According to HSE06, Ba$_5$Bi$_2$OS [No. 123] has a computed band-gap energy of 1.04 eV.

At the r²SCAN+rVV10 level, GeSi10C [P3m1] (+0.75% biaxial strain in the (11-20) plane) shows an atomic volume of 18.8 Å^3/atom.

At the DSH level, SrB$_2$SiS$_6$ [No. 1] shows a computed minimum direct energy gap of 4.396 eV.

According to PBEsol, Li$_2$Ni$_3$Si [No. 166] has an electronic DOS in a window of about ±0.2 eV centered on the Fermi energy of 0.459 states/eV per atom, a polycrystalline shear modulus in the Voigt-Reuss-Hill approximation of 66.50 GPa, a polycrystalline Young's modulus (Hill) of 168.7 GPa, an elastic stiffness constant C$_{11}$ of 210.4 GPa, an elastic stiffness constant C$_{12}$ of 71.55 GPa and an elastic stiffness constant C$_{13}$ of 73.73 GPa.

At the DD-r²SCANH level, LiAgGa2S4 [I-4] shows a computed band-gap energy of 3.77 eV.

According to PET-MAD-S 1.6 (machine-learned potential), gold mercury tin telluride (Au2HgSnTe4) [I-42m] has a formation energy of -0.12 eV per atom.

According to r2SCAN, Pt$_3$Ag$_2$ [No. 164] has a ρ(300 K) of 9.1 μΩ cm.

According to HSE06, K$_2$Mg$_2$SbP [No. 11] (periodic 2/2 multilayer) has a computed band-gap energy of 1.87 eV.

At the r2SCAN level, BeZn$_2$O$_3$ [No. 44] shows a computed band-gap energy of 2.32 eV.

At the r²SCAN+SOC level, LaCaAuAg [No. 216] (at the lattice parameters of SrCaAuAg) shows an electronic DOS in a window of about ±0.2 eV centered on the Fermi energy of 0.712 states/eV per atom and a Fermi-surface average of v$_F$ of 4.363 10⁵ m/s.

At the r2SCAN level, TaW [No. 129] shows a Debye temperature from elastic constants of 305.5 K.

At the mBEEF level, HfZrSnS$_6$ [No. 8] (remark: doubtful: it includes the strain energy of another functional's geometry) shows an enthalpy of mixing ΔH$_{mix}$ from the C2/m end members Hf$_2$SnS$_6$ and Zr$_2$SnS$_6$ of 0.713 meV/atom.

At the PBEsol level, RbLiSnCl$_6$ [No. 149] (biaxial ε$_∥$ = +1.6%, (0001) plane) (remark: without LO-TO splitting) shows a highest Γ-point phonon frequency of 310 cm^-1.

At the HSE06 level, Ni$_2$AgGa [No. 139] shows an electronic DOS in a window of about ±0.2 eV centered on the Fermi energy of 0.244 states/eV per atom and a Fermi-surface average of v$_F$ of 9.783 10⁵ m/s.

According to SevenNet-0 (machine-learned potential), δ-WN (biaxial ε$_∥$ = +1%, (10-10) plane) has an atomic volume of 10.5 Å^3/atom. In the lab, unstrained WN (P-6m2) shows a volume of 10.23 Å³/atom (diffraction).

At the PBEsol level, Ti2CoAl3 [P4/mmm] shows a bulk elastic modulus of 136 GPa.